Computed values

## monoclinic In3AlP3As in #8
PET-OMat-S+D3(BJ) (machine-learned potential) results
volume: 24.7 Å³/atom

## tetragonal Au2Bi2O2SSe in #99
SevenNet-0+D3(BJ) (machine-learned potential) results
formation energy: -0.62 eV/atom

## rhombohedral ZrSHCl in #160, +2.4% strain applied along the [1-100] axis
r2SCAN+D3(BJ) results
mean transverse strain: -0.472 %

## orthorhombic ZnP2 in #33
DFT (r2SCAN) results
remark: without LO-TO splitting
highest zone-center phonon: 474 cm-1

## monoclinic BaSF in #12
DFT (PBEsol) results
volume: 22.1 Å³/atom
expt.: volume 22.68 Å³/atom (293 K, diffraction)

## rhombohedral MgHg3ZnTe5 in #160, external pressure of 1.5 GPa
PET-OMat-S (machine-learned potential) results
volume: 33.6 Å³/atom

## rhombohedral KClF2 in #166
r2SCAN+D4 results
formation energy: -1.84 eV/atom

## orthorhombic Bi3PS2 in #71
hybrid DFT (HSE06) results
density of states within about 0.2 eV of the Fermi level: 0.374 states/eV per atom